Simulation summary

With HSE, we obtain for neutral V_Nb (14-fold site) in Nb2TiAs (space group P1) (32-atom cell) a mean density of states in a window of roughly ±0.4 eV centred on EF of 0.587 states/eV per atom.
Calculations on In_Sn in SnScBa2O6 (space group Fm-3m) (1 in 4) with GGA-PBEsol yield a mean density of states in a window of roughly ±0.4 eV centred on EF of 0.740 states/eV per atom.
With SG4, we obtain for neutral V_B in NiRu2B2 (space group P4/mbm) (40-atom cell) a mean density of states in a window of roughly ±0.4 eV centred on EF of 0.655 states/eV per atom.
Calculations on AgPd2W(110) surface (space group P4/mmm) (7.9 Å film) with HSE yield a theoretical band-gap energy of 0.00 eV.
With rMS-RPBEl, we obtain for ZnCu2SiTe2Se2 (space group P1) (remark: doubtful: it includes the strain energy of another functional's geometry) a mixing energy relative to Cu2ZnSiTe4 and Cu2ZnSiSe4 in the P1 structure of 13.01 meV atom⁻¹.
Calculations on MgNaRbO2 (space group C2/c) with r2SCAN+D3(BJ) yield a theoretical Eg^dir of 3.554 eV.
Calculations on In5Ti2 (space group P4/mbm) with r²SCAN yield a mean density of states in a window of roughly ±0.4 eV centred on EF of 0.598 states/eV per atom.
Calculations on Hf_Ti (6-fold site) in NiTi2 (space group Fd-3m) (1 in 16) with GGA-PBEsol yield a substitution energy E_sub of 0.32 eV.
With DFT-LDA, we obtain for the (001) surface of V (space group Im-3m) (10.4 Å film) a mean density of states in a window of roughly ±0.2 eV centred on EF of 1.465 states/eV per atom.
Calculations on neutral Zn_Cd in Zn3CdO4 (space group R-3m) (32-atom cell) with PBE0 yield a theoretical max. energy gap near EF of 2.678 eV and a theoretical HOMO-LUMO energy gap ΔEHL of 2.678 eV. When Zn3CdO4 (alloy, P63mc) is measured, the band gap is 2.46 eV (film, near-band-edge luminescence).
With GGA-PBEsol, we obtain for Ni5PdFe4(110) surface (space group Pmmm) (6.1 Å film) a magnetic moment per atom of 1.49 Bohr magnetons per atom.
Calculations on W_Cu in CuSrO2 (space group Cmcm) (25% W) with rVV10 yield a mean density of states in a window of roughly ±0.4 eV centred on EF of 0.206 states/eV per atom.